First-principles data

## SrZrPt2Bi2 (space group No. 160)
r2SCAN+rVV10 results
electronic density of states near the Fermi level (within about 0.2 eV): 0.106 states/eV per atom

## GeZr2O6 (space group Immm)
revPBE results
remark: doubtful
m_h* (harmonic average over directions): 1.077 m_e

## GeSi3O8 (space group No. 5), -0.8% (001) biaxial strain
LDA results
volume per atom: 13.5 A^3/atom

## alpha-quartz SiO2 (space group P3121)
PET-MAD-S 1.6 (machine-learned potential) results
volume per atom: 12.6 A^3/atom
experiment: volume 12.58 Å³/atom (diffraction)

## KScIrO4 (space group No. 107)
PBE results
remark: doubtful: it includes the strain energy of another functional's geometry
formation energy from the elements: -1.57 eV atom⁻¹

## hexagonal WC (space group P-6m2)
rev-vdW-DF2 results
volume per atom: 10.4 A^3/atom
experiment: volume 10.38 Å³/atom (diffraction)

## Zn2SSe (space group No. 115)
PBEsol results
total-energy difference E − E_P3m1: -5.73 meV/atom

## Li4TeO5 (space group No. 2)
PBEsol results
m_h* (harmonic average over directions): 2.259 m_e